DFT results

compound	space group	method	volume [Å3/atom]	lab value
monoclinic K₃PmSm₂Se₆	C2/m, no. 12	r²SCAN+rVV10	29.8	-
tetragonal V₂Pd₉Sn	P4/mmm, no. 123	r²SCAN	15.1	-
Ta3B2P	P63/mmc	r²SCAN	13.3	-
cubic PtAgBi	F-43m, no. 216	r²SCAN	22.6	-
K3Bi2PuS6	C2/m	r²SCAN+rVV10	26.8	-
Mn2CoGe	Imm2	r²SCAN	13.1	-
orthorhombic TaIrPd	Cmcm, no. 63	r²SCAN	15.5	-
tetragonal TiCu₄ZnAl₂	P4/mmm, no. 123	r²SCAN	13.2	-
monoclinic TiPt₃Al	C2/c, no. 15	r²SCAN	15.0	-
Nb5Rh6Ga	Immm	r²SCAN	15.4	-
K2AsS3	C2/m	r²SCAN+rVV10	30.0	-
orthorhombic Ni₃Sn	Pmmn, no. 59	r²SCAN	12.5	Ni3Sn (Fm-3m): volume 13.37 Å³/atom (diffraction)
monoclinic Mn₅Ir	C2/m, no. 12	r²SCAN	14.2	-
YIrBN	P4/nmm	r²SCAN	12.9	-
hexagonal Nb₃AsSe₃	P6₃/m, no. 176	r²SCAN	21.8	-
triclinic TlAuH₂Cl₈	P-1, no. 2	r²SCAN+rVV10	24.6	-